Simulation summary

Within HSE, PbCa3Sr4S8 [R-3m] is found to have a theoretical energy gap including spin-orbit interaction of 3.02 eV.
Within r²SCAN, AuPd2Hf [I4/mmm] is found to have a formation energy from the elements of -0.76 eV atom⁻¹.
Os3La2B5 [C2] was studied in r2SCAN+rVV10, where its mass per unit volume equals 10.57 g/cm^3, its cohesive energy equals 6.87 eV atom⁻¹ and its electronic density of states at the Fermi level N(E_F) equals 0.376 per eV per atom.
Within r²SCAN, the (221) surface of Lu2NiGe6 [C2/m] (no spin) is found to have a work function φ of 4.12 eV.
HgAg2SiSe3S [Cm] was studied in G0W0@r2SCAN (with r2SCAN's spin-orbit coupling added), where its theoretical direct QP gap (G₀W₀+SOC) equals 1.33 eV and its theoretical E_g,dir − E_g (G0W0+SOC) equals 0.05 eV.
W2Zn3Ca3O12 [Ia-3d] was studied in HSE, where its theoretical band gap equals 4.42 eV.
The (0001) surface of Ni5As4S2 [P-3m1] (treated as non-magnetic) was studied in r²SCAN, where its work function φ equals 5.88 eV.
Within r2SCAN+rVV10, KIr2ZnGe2 [P4/nmm] is found to have a bulk modulus K of 59 GPa.
Al2S3 [R3m] was studied in HSE06+D3, where its theoretical minimum vertical gap between the valence and conduction bands equals 3.32 eV. Experiment gives Al2S3 (α, P61) a band gap of 4.1 eV (300 K).
Within r²SCAN, Al2Zn12Ni15As2 [P2/m] is found to have a magnetic moment per atom of 0.00 Bohr magnetons per atom.
Within r2SCAN+rVV10, Sc7In3S12 [P-1] is found to have a mass per unit volume of 3.59 g/cm^3, a decomposition energy (negative if stable) of 24 meV atom⁻¹ and a cohesive energy of 5.21 eV atom⁻¹.
Within r²SCAN, the (0001) surface of Bi3Zr2Sc3 [P6_3/mcm] (remark: on (0001), C next to Zr, H to Sc and Zr) is found to have a CH4 dissociated-state energy with the fragments next to each other (r2SCAN meta-GGA) of -1.01 eV.
TaRhO4 [Cmmm] was studied in r²SCAN, where its G equals 86 GPa and its modulus of elasticity in tension equals 232 GPa.
Within r2SCAN+rVV10, Si2O3 [R32] is found to have an atomic volume of 15.0 Å^3/atom.
Ta3Si [Cmcm] was studied in r²SCAN, where its lowest antisite pair formation energy equals 4.15 eV.
ScGdRb2O4 [P2/c] was studied in r2SCAN+rVV10, where its atomic volume equals 15.9 Å^3/atom.
Within r2SCAN+rVV10, In3Tl2LiF12 [P2_1/c] is found to have a hole self-trapping energy of 1.47 eV and a hole polaron level above the VBM of 3.03 eV.
Within r²SCAN, ZnTlB5O10 [P2_1/c] is found to have a mass per unit volume of 5.05 g/cm^3, a decomposition energy (negative if stable) of 53 meV atom⁻¹ and a cohesive energy of 5.87 eV atom⁻¹.
NbAlBa2O6 [Pmc2_1] was studied in r²SCAN, where its mass per unit volume equals 5.20 g/cm^3, its decomposition energy (negative if stable) equals 168 meV atom⁻¹ and its cohesive energy equals 6.18 eV atom⁻¹.
Cu16Ta9Nb6WO48 [C2] was studied in r²SCAN, where its formation energy from the elements equals -2.18 eV atom⁻¹.
SnNiHf half-Heusler was studied in r2SCAN+rVV10, where its mass per unit volume equals 10.64 g/cm^3, its decomposition energy (negative if stable) equals -194 meV atom⁻¹ and its cohesive energy equals 5.72 eV atom⁻¹. As measured, it has a density of 10.5 g/cm³ (AgAsMg type, powder, X-ray density).
dolomite CaMgC2O6 [R-3] was studied in r²SCAN, where its atomic volume equals 10.6 Å^3/atom. Experiment gives it a volume of 10.69 Å³/atom (diffraction).
TlGa3B4O12 [P2/c] was studied in r2SCAN+rVV10, where its bulk modulus K equals 195 GPa.
Within r²SCAN, Ti3RbN4 [P2_1/c] is found to have a formation energy from the elements of -1.50 eV atom⁻¹.
The (411) surface of Al12Hg4Mg13 [I-43m] was studied in r²SCAN, where its surface formation energy equals 0.70 J m-2.
Al6Mg3Si2C8 [P2_1/c] was studied in r²SCAN, where its magnetic moment per atom equals 0.00 Bohr magnetons per atom.
Within r2SCAN+rVV10, ordered Ga0.5Al0.5Te [R3m] is found to have a bulk modulus K of 26 GPa.
Within r²SCAN, the (101) surface of CdNi2MnSb2 [I-42d] is found to have a work function φ of 4.44 eV.
The (114) surface of Ni2LiSi2 [I4/mmm] (treated as non-magnetic) was studied in GGA-PBEsol, where its surface formation energy equals 1.30 J m-2.
Within HSE, Al2MoO6 [P42/mnm] is found to have a theoretical band gap of 2.21 eV.
Within r²SCAN, AlMgLuSiO6 [Pc] is found to have an atomic volume of 9.1 Å^3/atom.
The (210) surface of Tm2InSi2 [P4/mbm] was studied in r²SCAN, where its surface formation energy equals 1.02 J m-2.